Ni2In-type Mn2Sn (P63/mmc): theory against experiment

Net moment
- experiment: 0.9 μB (saturation moment per atom)
- calculated, revTPSS: 2.03 μB/atom
- calculated, LDA: 1.772 μB/atom
- calculated, RPBE: 2.012 μB/atom
- calculated, revPBE: 1.938 μB/atom
- calculated, PBEsol: 1.946 μB/atom
- calculated, PBE: 2.002 μB/atom

Volume
- experiment: 15.23 Å³/atom (diffraction)
- experiment: 15.48 Å³/atom (diffraction)
- calculated, SevenNet-l3i5 (machine-learned potential): 16.11 Å³/atom
- calculated, revTPSS: 15.37 Å³/atom
- calculated, PET-OMat-S (machine-learned potential): 16.04 Å³/atom
- calculated, PBEsol: 15.18 Å³/atom

Lattice constant a
- experiment: 4.404 Å (diffraction)
- experiment: 4.379 Å (Ni2In type)
- calculated, PBEsol: 4.425 Å
- calculated, PBE: 4.495 Å

Lattice constant c
- experiment: 5.5 Å (diffraction)
- experiment: 5.486 Å (Ni2In type)
- experiment: 5.504 Å (filled NiAs (B8) type, Mn-saturated at 475 C, X-ray diffraction)
- experiment: 5.529 Å (C7)
- calculated, PBEsol: 5.369 Å